DFT results

At the B1WC level, Rb₂LiRhF₆ (rubidium lithium rhodium fluoride) (No. 225) shows a volume of 13.7 Å³ per atom.
According to BEEF-vdW, 1T-SiTe₂ (+2% strain applied along the [11-20] axis) (remark: without LO-TO splitting) has a highest phonon wavenumber at q = 0 (without LO–TO splitting) of 295 cm-1.
Experimentally, ZnS (F-43m) has a volume of 19.78 Å³/atom (diffraction). According to LDA+U, zinc-blende ZnS (F-43m) has a volume of 17.8 Å³ per atom.
According to r2SCAN+D3(BJ), wurtzite-derived Mg₂PN₃ (-1% strain applied along the [001] axis) has a strain energy Es of 0.531 meV atom⁻¹ and a uniaxial stress (+ tensile, − compressive) of -1.613 GPa.
According to r²SCAN, the Mo-Ir-Rh compound Mo₂IrRh (No. 123) (+2.4% equibiaxial strain in (001), other strain components zero) has a D(E) averaged from about 0.2 eV below to about 0.2 eV above EF of 0.509 states/eV per atom, an average electron speed at the Fermi level of 6.944 10⁵ m/s, a strain energy Es of 34.97 meV atom⁻¹ and an average in-plane stress (σxx + σyy)/2 (tensile > 0) of 15.22 GPa.
At the GGA-PBEsol level, the Ba-Ag-Sn compound BaAg₂Sn (No. 166) shows a formation enthalpy of -0.34 eV per atom.
According to LDA (VWN), MoCo₂B₂ (molybdenum cobalt boride) (No. 139) (in the NbCo₂B₂ lattice) has a D(E) averaged from about 0.2 eV below to about 0.2 eV above EF of 0.665 states/eV per atom.
According to r²SCAN, CaAgGaTe₃ (calcium silver gallium telluride) (No. 8) has a mean Ca-site bond distance (CN = 4) of 3.061 Å.
At the GGA-PBEsol level, Mn₅As (manganese arsenide) (No. 65) (in the Co₅As lattice) (remark: doubtful) shows a D(E) averaged from about 0.2 eV below to about 0.2 eV above EF of 0.896 states/eV per atom, a spin polarization near EF of 4.75 % and a largest on-site spin moment of 2.146 μ_B.
According to AM05, AuInBi (P63mc) has a theoretical band-gap energy of 0.00 eV.
According to GGA-PBEsol, In2Te (C2/m) (-4.5% biaxial strain in the (001) plane) (remark: doubtful) has a strain energy Es of 19.87 meV atom⁻¹.
According to GGA-PBEsol, BeZnTe2 (P-4m2) (-0.8% uniaxial strain along [110]) has a strain energy Es of 0.238 meV atom⁻¹ and a uniaxial stress (+ tensile, − compressive) of -0.440 GPa.
According to HSE, Rb₃MoO₃F₃ (No. 146) has a wavenumber of the lowest-lying optical phonon at the Brillouin zone centre (negative if imaginary) of 60.37 cm-1.
At the PET-OMat-S (machine-learned potential) level, Ru₂W₃CN₄ (No. 156) shows a formation enthalpy of 0.07 eV per atom.
At the rVV10 level, Si₃Te₄ (No. 166) shows a volume of 27.0 Å³ per atom.
At the SevenNet-0 (machine-learned potential) level, β-MoGe₂ (+0.8% strain applied along the [001] axis) shows a strain energy Es of 0.546 meV atom⁻¹ and a uniaxial stress (+ tensile, − compressive) of 1.393 GPa.
At the MACE-MPA-0 (machine-learned potential) level, MoPtO₄ (molybdenum platinum oxide) (No. 109) shows a volume of 11.7 Å³ per atom.
According to PET-OMat-S (machine-learned potential), the Sr-La-Cu compound SrLa₂Cu (No. 99) has an incompressibility of 24 GPa.
At the r²SCAN level, Gd₃ScN (gadolinium scandium nitride) (No. 221) shows a formation enthalpy of -0.62 eV per atom.
According to MACE-MPA-0 (machine-learned potential), GaBP₂ (No. 160) has a formation enthalpy of -0.12 eV per atom.
At the PBEsol on HSE06 bands + SOC level, YScIn2N4 (P2/m) (+2.4% biaxial strain in the (001) plane) (remark: doubtful) shows an electron mobility averaged over all directions at 300 K of 646.4 cm² V⁻¹ s⁻¹, an average in-plane electron mobility at 300 K (strain plane) of 659.4 cm² V⁻¹ s⁻¹, a μn (300 K, normal to strain plane) of 620.5 cm² V⁻¹ s⁻¹, an orientation-averaged mobility of holes at 300 K of 86.38 cm² V⁻¹ s⁻¹, an average hole mobility in the strained plane at 300 K of 66.40 cm² V⁻¹ s⁻¹ and a hole mobility perpendicular to the strained plane at 300 K of 126.3 cm² V⁻¹ s⁻¹.
According to r²SCAN, the Au-Cu-Ag compound Au₃CuAg₂ (No. 12) (-1.5% strain applied along the [010] axis) has a lattice parameter a of 9.183 Å, a b-axis lattice constant of 3.901 Å, a cell length c of 5.808 Å, a ρ of 14.61 g/cm^3, a ⟨dNN⟩ of 2.801 Å and a minimum distance from Au to its nearest neighbors of 2.783 Å.
At the r²SCAN level, zinc-blende CoN (at p = 6 GPa) shows a volume of 9.2 Å³ per atom.
According to r2SCAN+rVV10, CuAu-ordered InGaSb₂ (No. 115) has a volume of 31.5 Å³ per atom.